Simulation summary

When Mg$_2$ZrTiO$_6$ (No. 146) (SL with (m, n) = (1, 1)) is calculated with HSE06, the heat of formation is -3.2 eV atom⁻¹. When TaPtSe4 (P-3m1) (1 + 1 superlattice) is calculated with BEEF-vdW (remark: doubtful: it relaxed to a cell whose proportions differ from the given one's by over 8%), the heat of formation is -0.5 eV atom⁻¹. We ran PET-OMAD-S (machine-learned potential) on Hf$_2$ZnN (No. 166) and found that its isotropic shear modulus μ (Hill approximation) is 81.02 GPa, its modulus of elasticity (Hill average) is 205.4 GPa, its stiffness matrix element C11 is 278.6 GPa, its stiffness matrix element C12 is 84.93 GPa, its stiffness matrix element C13 is 98.42 GPa and its stiffness matrix element C33 is 212.8 GPa. When ordered Mg$_{0.5}$Zn$_{0.5}$S (No. 156) (SL with (m, n) = (2, 2)) is calculated with mTASK, the effective mass of electrons is 0.32 m_0. When TaRhCuNi$_3$ (No. 160) is calculated with PET-OMat-S (machine-learned potential), the cell volume per atom is 12 Å^3/atom. When In$_2$GaAlSb$_2$As$_2$ (No. 8) (SL with (m, n) = (2, 2)) is calculated with PBEsol, the heat of formation is -0.2 eV atom⁻¹. We ran PET-OMat-S+D3(BJ) (machine-learned potential) on BaSrC4 (Cm) (1 + 1 superlattice) and found that its θ$_D$ from elastic constants is 214.6 K. We ran PBEsol on ordered Mo$_{1.5}$W$_{1.5}$Si (No. 155) (SL with (m, n) = (1, 1)) and found that its heat of formation is -0.2 eV atom⁻¹. When Ta$_2$WFe (No. 123) is calculated with PBEsol+DMFT, the max. long-lived d moment (PM state) is 0.490 μ_B, the maximum short-time (τ = 0) d-shell moment is 1.788 μ_B and the mass enhancement m*/m is 1.328. When Zr$_4$CoRh (No. 123) (SL with (m, n) = (1, 1)) is calculated with PBEsol, the magnetic moment per atom is 0.1 μ_B/atom. When a sheet of FeCl$_2$ (iron dichloride) (two monolayers stacked with a 180° twist, chlorine above chlorine) is calculated with r2SCAN+rVV10, the calculated band gap is 0.0 eV. Measurements on La2O3 (P-3m1) find a refractive index of 1.89 (at 2000 nm). We ran HSE06+BSE on hexagonal lanthanum sesquioxide (No. 164) (remark: doubtful) and found that its binding energy of the lowest Q = 0 exciton is 0.479 eV and its 589 nm refractive index with excitonic contributions included is 2.205. We ran OFR2 on ordered Pd$_3$Al$_{0.5}$In$_{0.5}$ (No. 225) (SL with (m, n) = (1, 1)) and found that its electronic density of states near the Fermi level (within about 0.4 eV) is 0.748 states/eV per atom. We ran PBEsol on Pb$_2$H$_2$O$_2$ClBr (No. 156) and found that its effective mass of electrons is 0.51 m_0. When BaSi2 (P6/mmm) is calculated with r2SCAN, the electronic density of states near the Fermi level (within about 0.4 eV) is 0.515 states/eV per atom, the isotropic shear modulus μ (Hill approximation) is 28.03 GPa, the modulus of elasticity (Hill average) is 71.92 GPa, the stiffness matrix element C11 is 79.73 GPa, the stiffness matrix element C12 is 51.85 GPa and the stiffness matrix element C13 is 31.36 GPa. When NaSrZnBi (No. 216) is calculated with RPA@r2SCAN, the heat of formation is -0.5 eV atom⁻¹. In the lab, Lu (P63/mmc) shows a volume of 29.69 Å³/atom (diffraction). When hcp lutecium is calculated with MACE-MPA-0 (machine-learned potential), the cell volume per atom is 29 Å^3/atom. When CrNi$_3$ (No. 123) is calculated with PET-OMat-S (machine-learned potential), the cell volume per atom is 11 Å^3/atom. We ran PBEsol on Sc$_3$BiSbTe (No. 13) (SL with (m, n) = (2, 2)) and found that its heat of formation is -1.0 eV atom⁻¹. When CoIrAl2 (P4/mmm) (1 + 1 superlattice) is calculated with PBEsol, the cell volume per atom is 12 Å^3/atom. We ran WC on TaNbMn2Ni4 (P4/mmm) (1 + 1 superlattice) (remark: doubtful: it includes the strain energy of another functional's geometry) and found that its heat of formation is -0.2 eV atom⁻¹. We ran LDA on NbPt (No. 51) and found that its electronic density of states near the Fermi level (within about 0.4 eV) is 0.833 states/eV per atom. We ran TASK on Nd2InAl (No. 123) and found that its magnetic moment per atom is 1.9 μ_B/atom. When Au$_2$In$_2$Sn (No. 156) is calculated with SevenNet-l3i5 (machine-learned potential), the heat of formation is -0.1 eV atom⁻¹.